First-principles data

1. Cs2BaCd2Se4 in C2/m, Cl substituting for Se (3-fold site), 1 in 12: DSH (remark: doubtful) computed widest gap in the density of states around EF 1.211 eV
2. HgZn₄S₃Se₂ in Imm2: HSE computed widest gap in the density of states around EF 2.032 eV, computed energy separation between the highest filled and lowest empty states 2.032 eV
3. Pb3SnSe2Te2 in R3m, neutral Te-on-Se antisite (next to 6 Pb), 32-atom cell: r²SCAN computed widest gap in the density of states around EF 0.566 eV, computed energy separation between the highest filled and lowest empty states 0.566 eV
4. ScAlN2 in P2/m, neutral Al vacancy (site 1 of 2), 48-atom cell: AM05 computed widest gap in the density of states around EF 0.878 eV, computed energy separation between the highest filled and lowest empty states 0.000 eV
5. RbK₂P in Fm3̄m, arsenic-for-phosphorus substitution, 1 in 8: PBEsol+D3(BJ) computed widest gap in the density of states around EF 1.297 eV, computed energy separation between the highest filled and lowest empty states 1.297 eV
6. Ge₃Si₂C₃ in Fmm2, neutral germanium-on-carbon antisite defect (site 2 of 2), 40-atom cell: MS2 computed widest gap in the density of states around EF 0.529 eV, computed energy separation between the highest filled and lowest empty states 0.529 eV
7. Cd₃Zn₅S₅Se₃ in Pm, bismuth-for-selenium substitution (next to 3 Cd and 1 Zn), 1 in 6: SOGGA11 (remark: doubtful) computed widest gap in the density of states around EF 0.201 eV
8. MgZrTa₂O₈ in P2, phosphorus-for-oxygen substitution (site 2 of 4), 1 in 16: N12 (remark: doubtful) computed widest gap in the density of states around EF 1.054 eV
9. alpha-SrCN2 in Pnma: HSE computed widest gap in the density of states around EF 4.802 eV, computed energy separation between the highest filled and lowest empty states 4.802 eV
10. Ag₂AuGaF₆ in C2/m, neutral native silver interstitial, 30-atom cell: r²SCAN computed widest gap in the density of states around EF 0.859 eV, computed energy separation between the highest filled and lowest empty states 0.000 eV
11. Na₂MnSiSe₄ in P4̄: evGW0@r2SCAN computed widest gap in the density of states around EF 3.474 eV, computed energy separation between the highest filled and lowest empty states 3.474 eV
12. BiSb3Se6 in P21/m: HSE computed widest gap in the density of states around EF 0.835 eV, computed energy separation between the highest filled and lowest empty states 0.835 eV
13. rutile germanium(IV) oxide, fluorine-for-oxygen substitution, 6.25% F: optB88-vdW computed widest gap in the density of states around EF 0.812 eV, computed energy separation between the highest filled and lowest empty states 0.000 eV [experimental value: undoped GeO2 (rutile, P42/mnm): band gap = 4.68 eV]
14. NaAuSe₂ in P2₁/c, neutral helium at an interstitial site, 32-atom cell: DD-RSH-CAM computed widest gap in the density of states around EF 1.688 eV, computed energy separation between the highest filled and lowest empty states 1.688 eV
15. AgCdGaTe₃ in Cm: r2SCANh computed widest gap in the density of states around EF 0.788 eV, computed energy separation between the highest filled and lowest empty states 0.788 eV
16. Cd₄Zn₃S₇ in Imm2, selenium-for-sulfur substitution (site 1 of 7), 7.14% Se: DD-RSH-CAM computed widest gap in the density of states around EF 2.677 eV, computed energy separation between the highest filled and lowest empty states 2.677 eV
17. Tl₂Hg₃Se₄ in C2/c, arsenic-for-selenium substitution (site 1 of 2), 1 in 16: r2SCAN+D3(BJ) computed widest gap in the density of states around EF 1.087 eV, computed energy separation between the highest filled and lowest empty states 0.000 eV [experimental value: undoped Tl2Hg3Se4 (C2/c): optical gap = 1.57 eV (at an unstated temperature)]
18. Ga₁₃Pb₂Al₁₀N₂₅ in P1, middle pair: HSE computed widest gap in the density of states around EF 2.168 eV, computed energy separation between the highest filled and lowest empty states 0.957 eV, defect–defect interaction energy (negative if attractive) -0.177 eV
19. Ga₂SSe₂ in I4₁md, neutral missing sulfur atom, 30-atom cell: GGA-PBEsol computed widest gap in the density of states around EF 0.375 eV, computed energy separation between the highest filled and lowest empty states 0.375 eV
20. copper(I) dicyanamide in Cmcm, germanium-for-nitrogen substitution (next to 1 C), 1 in 24: BLYP+D3(BJ) (remark: doubtful) computed widest gap in the density of states around EF 0.638 eV
21. KGeTe₃ in P1̄, barium-for-potassium substitution, 1 in 6: r²SCAN computed widest gap in the density of states around EF 0.797 eV, computed energy separation between the highest filled and lowest empty states 0.000 eV
22. In₃Al₄As₄Sb₃ in P1, neutral antimony-on-indium antisite defect (next to 4 Sb), 42-atom cell: HSE03+SOC (remark: doubtful: the k-points may have missed a band edge, or a crossing of bands) computed widest gap in the density of states around EF 0.293 eV, computed energy separation between the highest filled and lowest empty states 0.293 eV
23. Bi₃AsS₆ in Cmc2₁, antimony-for-bismuth substitution (site 1 of 2), 8.33% Sb: DSH (remark: doubtful: the cells may differ in a second way, such as a distortion that only some of them made, so their differences needn't come from the stated change) computed widest gap in the density of states around EF 1.973 eV, computed energy separation between the highest filled and lowest empty states 1.973 eV
24. Nb₄AsP₃ in Pc, neutral phosphorus-on-arsenic antisite defect, 32-atom cell: HSEsol+SOC computed widest gap in the density of states around EF 0.315 eV